Calculated properties

Fr2Rb2OBr2 (I4/mmm, #139) by DFT-r2SCAN => volume per atom 40.2 A^3/atom
CuMn2F6 (P21/c) by r2SCAN+U => volume per atom 11.5 A^3/atom
rubidium niobate (P4mm, #99) by r2SCAN+U => volume per atom 16.2 A^3/atom; vs measured: RbNbO3 (P-1): volume 17.27 Å³/atom (diffraction)
CsSbF6 (P63/mmc) by DFT-HSE06 => volume per atom 29.6 A^3/atom; vs measured: CsSbF6 (R-3): volume 18.62 Å³/atom (diffraction)
Ti4P3 (I-43d, #220) by DFT-PBE => volume per atom 14.6 A^3/atom; vs measured: volume 14.65 Å³/atom (diffraction)
Mn3Bi2 (Ibam, #72) by DFT-r2SCAN => volume per atom 23.2 A^3/atom
Sr2BrCl3 (Pn-3m, #224) by r2SCAN+rVV10 => volume per atom 29.3 A^3/atom
Li6TmIr2 (P-3m1, #164) by DFT-PBE => volume per atom 16.8 A^3/atom